{"compound": "Sr3B2S6", "space_group": "C2/c", "method": "r²SCAN", "shear modulus [GPa]": 22, "Young's modulus [GPa]": 56}
{"compound": "GeSe2", "space_group": "I-42d", "method": "r²SCAN", "shear modulus [GPa]": 13, "Young's modulus [GPa]": 32, "experiment": "GeSe2 (amorphous): shear modulus 10 GPa, Young's modulus 27.5 GPa"}
{"compound": "CuMg2V2O8", "space_group": "P21/c", "method": "r²SCAN", "shear modulus [GPa]": 61, "Young's modulus [GPa]": 156}
{"compound": "Pb3CrO6", "space_group": "Cmc21", "method": "r²SCAN+U", "shear modulus [GPa]": 9, "Young's modulus [GPa]": 26}
{"compound": "antiperovskite Mg3AsN", "method": "r²SCAN+rVV10", "shear modulus [GPa]": 82, "Young's modulus [GPa]": 192}
{"compound": "MgTi4N5", "space_group": "C2/m", "method": "r²SCAN", "shear modulus [GPa]": 197, "Young's modulus [GPa]": 475}
{"compound": "ZrIrSi", "space_group": "Pnma", "method": "r²SCAN", "shear modulus [GPa]": 120, "Young's modulus [GPa]": 304}
{"compound": "rutile-type ZrO2", "method": "r²SCAN", "shear modulus [GPa]": 99, "Young's modulus [GPa]": 257, "experiment": "ZrO2 (monoclinic, P21/c): shear modulus 96.3 GPa (polycrystal, 298 K); ZrO2 (phase not stated): Young's modulus 200 GPa"}
{"compound": "BiTeBr", "space_group": "Pmmn", "method": "r²SCAN+rVV10", "shear modulus [GPa]": 9, "Young's modulus [GPa]": 23}
{"compound": "Mg2ZnS3", "space_group": "Cmc21", "method": "r²SCAN", "shear modulus [GPa]": 24, "Young's modulus [GPa]": 65}
{"compound": "ZrNi2Si2", "space_group": "I4/mmm", "method": "r²SCAN", "shear modulus [GPa]": 90, "Young's modulus [GPa]": 232}
{"compound": "Ti3CBi", "space_group": "Cmcm", "method": "r²SCAN+rVV10", "shear modulus [GPa]": 60, "Young's modulus [GPa]": 156}
{"compound": "ScInS3", "space_group": "Cmc21", "method": "r²SCAN+rVV10", "shear modulus [GPa]": 20, "Young's modulus [GPa]": 51}
{"compound": "K4ZnBi2", "space_group": "R-3m", "method": "r²SCAN+rVV10", "shear modulus [GPa]": 5, "Young's modulus [GPa]": 14}
{"compound": "MgBe2Se3", "space_group": "Cmc21", "method": "r²SCAN", "shear modulus [GPa]": 36, "Young's modulus [GPa]": 91}
{"compound": "ScNbGaC", "space_group": "P-6m2", "method": "r²SCAN", "shear modulus [GPa]": 95.7, "Young's modulus [GPa]": 234}
{"compound": "Y6Tl2C", "space_group": "Fm-3m", "method": "r²SCAN", "shear modulus [GPa]": 42, "Young's modulus [GPa]": 103}
{"compound": "YP5O14", "space_group": "Pnma", "method": "r²SCAN", "shear modulus [GPa]": 36, "Young's modulus [GPa]": 93}
{"compound": "Zr2MnFe3", "space_group": "R-3m", "method": "r²SCAN", "shear modulus [GPa]": 82, "Young's modulus [GPa]": 205}
{"compound": "ordered In0.25Ga0.75Te", "space_group": "P63mc", "method": "r²SCAN", "shear modulus [GPa]": 12, "Young's modulus [GPa]": 28}
{"compound": "Al2O3", "space_group": "Pbcn", "method": "r²SCAN+rVV10", "shear modulus [GPa]": 167, "Young's modulus [GPa]": 412, "experiment": "Al2O3 (R-3c): shear modulus 159.1 GPa (dynamic measurement); Al2O3 (corundum, R-3c): Young's modulus 400 GPa"}
{"compound": "Sr3Mo2O7", "space_group": "C2/c", "method": "r²SCAN+U", "shear modulus [GPa]": 64, "Young's modulus [GPa]": 167}
{"compound": "Sc3Te4", "space_group": "Cmmm", "method": "r²SCAN", "shear modulus [GPa]": 34, "Young's modulus [GPa]": 82}
{"compound": "Sc3TiNi4", "space_group": "P4/mmm", "method": "r²SCAN", "shear modulus [GPa]": 52, "Young's modulus [GPa]": 136}
{"compound": "SrPdCuAl5", "space_group": "P4mm", "method": "r²SCAN", "shear modulus [GPa]": 43, "Young's modulus [GPa]": 110}
{"compound": "PbAl2S4", "space_group": "I422", "method": "r²SCAN", "shear modulus [GPa]": 24, "Young's modulus [GPa]": 60}
{"compound": "Cs2PtF6", "space_group": "P-3m1", "method": "r²SCAN+rVV10", "shear modulus [GPa]": 15, "Young's modulus [GPa]": 38}
{"compound": "BiRhSe", "space_group": "P213", "method": "r²SCAN", "shear modulus [GPa]": 63, "Young's modulus [GPa]": 158}
{"compound": "RbAuS", "space_group": "Cmcm", "method": "r²SCAN+rVV10", "shear modulus [GPa]": 10, "Young's modulus [GPa]": 25}
{"compound": "Sc4ZnS2", "space_group": "Cmcm", "method": "r²SCAN", "shear modulus [GPa]": 46, "Young's modulus [GPa]": 117}
{"compound": "CaSn4Te5", "space_group": "R-3m", "method": "r²SCAN+rVV10", "shear modulus [GPa]": 29, "Young's modulus [GPa]": 73}
{"compound": "D03 Fe3Co", "method": "r²SCAN", "shear modulus [GPa]": 100, "Young's modulus [GPa]": 258}